Computed values

According to HSE06, awaruite (Ni$_3$Fe) (-3% uniaxial strain along [110]) has a volume of 11.1 Å³/atom. Experimentally, unstrained Ni3Fe (Pm-3m) has a volume of 11.14 Å³/atom (diffraction).
According to HISS, TaNbSiC3 (P3m1) has a calculated band gap of 0.00 eV.
At the rMS-RPBEl level, LiYPtSn (#216) shows a calculated smallest direct gap of 1.397 eV.
According to r2SCAN, AuAgZn$_2$ (#225) (on the lattice of ScAgZn2) has a density of states within about 0.2 eV of the Fermi level of 0.236 states/eV per atom, a mean Fermi velocity of 14.62 10⁵ m/s, a Drude plasma energy (mean over directions) of 9.051 eV and a resistivity times mean free path, ρλ (mean over directions) of 8.853 10⁻¹⁶ Ω m².
According to WC, Mo$_2$RuNi (#139) has a volume of 13.6 Å³/atom.
At the MN15-L level, GaAlBN3 (Imm2) shows a mean electron mass of 0.39 m_e.
At the MS-PBEl level, K$_2$TlAsI$_6$ (#146) shows a hole mass (harmonic mean over directions) of 0.274 m_e.
According to rVV10, Hf$_2$WSe$_2$Te$_4$ (#156) has a density of states within about 0.2 eV of the Fermi level of 0.309 states/eV per atom, a shear modulus (Hill average) of 22.62 GPa, a Young's modulus (Hill average) of 55.54 GPa, an elastic constant C11 of 90.96 GPa, an elastic constant C12 of 17.30 GPa and an elastic constant C13 of 15.35 GPa.